Calculated properties

Formula; Symmetry; Case; Functional; Result; measured
Ag2Ga2S3Te; C2; (001) in-plane biaxial strain of -3%; HSE06; "calculated minimum direct band gap 2.057 eV; strain energy 10.00 meV/atom; mean in-plane stress σ∥ (positive = tensile) -2.240 GPa"; -
YTeF; P63mc; -; WC; calculated minimum direct band gap 1.455 eV; -
Sr2SbCl; R-3m; same cell size and shape as Sr2AsCl; r2SCAN; calculated minimum direct band gap 1.165 eV; -
wurtzite BP; P63mc; +1% uniaxial strain along [11-20]; evGW@r2SCAN; calculated minimum direct band gap 3.745 eV; BP (F-43m): smallest direct gap = 4.25 eV (film, photo- and electroreflectance)